DFT results

tetragonal Ru<sub>2</sub>SrGeP (space group I4mm)
functional: PET-OMat-S (machine-learned potential)
atomic volume: 18.8 A^3/atom

trigonal barium strontium tantalum oxide Ba<sub>3</sub>SrTa<sub>2</sub>O<sub>9</sub> (space group P-3m1)
functional: r²SCAN+D3(BJ)-ATM
atomic volume: 15.4 A^3/atom
experimental value: Ba3SrTa2O9 (P63/mmc): volume = 16.34 Å³/atom (diffraction)